Benchmark for Y5Mg5Fe4Al12Si6 (P4/mmm)

Volume
- calculated, r2SCAN: 17.56 Å³/atom
- experiment: 17.44 Å³/atom (296 K, diffraction)